DFT results

According to r2SCAN, the Pd-Zr-Sn compound Pd2ZrSn (P63/mmc, hexagonal) has an atomic volume of 18.6 Å³/atom.

According to r2SCAN, calcium nickel boride (CaNi4B) (P6/mmm, hexagonal) has an atomic volume of 12.2 Å³/atom. Measurements on CaNi4B (P6/mmm) find a volume of 12.68 Å³/atom (diffraction).

According to r2SCAN+rVV10, C23H45N3O3 (P1, triclinic) has an atomic volume of 7.6 Å³/atom.

According to r2SCAN, yttrium gallium sulfide (Y6GaS5) (C2/m, monoclinic) has an atomic volume of 22.0 Å³/atom.

According to r2SCAN, the Y-Sc-Mg compound YSc6Mg (P-6m2, hexagonal) has an atomic volume of 25.8 Å³/atom.

At the r2SCAN level, strontium cerium neptunium nitride (Sr3Ce3NpN8) (R-3m, rhombohedral) shows an atomic volume of 17.7 Å³/atom.

According to r2SCAN, Hf2PdPtSn2 (Pm) has an atomic volume of 21.2 Å³/atom.

According to r2SCAN+rVV10, SrZrSb (P4/nmm) has an atomic volume of 29.1 Å³/atom.

At the r2SCAN+rVV10 level, Ba3Sr3As2P4 (P-62m) shows an atomic volume of 31.4 Å³/atom.

According to r2SCAN, the Ag-Zn-Ga compound Ag6ZnGa2 (C2/m, monoclinic) has an atomic volume of 16.6 Å³/atom.

At the r2SCAN level, the Y-Co-Zn compound Y5Co2Zn (I4/mcm, tetragonal) shows an atomic volume of 24.0 Å³/atom.

According to r2SCAN, ruthenium aluminum germanide (Ru3Al2Ge) (Cmmm, orthorhombic) has an atomic volume of 13.3 Å³/atom.

According to r2SCAN+rVV10, C5H4Br2CuN (P21/c, monoclinic) has an atomic volume of 13.2 Å³/atom. In experiments on it, the volume is 13.69 Å³/atom (298 K, diffraction).

At the r2SCAN+U level, Li4CrW3O12 (P1) shows an atomic volume of 10.1 Å³/atom.

According to r2SCAN, the Y-Au compound Y3Au4 (R-3, rhombohedral) has an atomic volume of 22.3 Å³/atom.

At the r2SCAN level, Ag6Au5Sn (Immm) shows an atomic volume of 17.9 Å³/atom.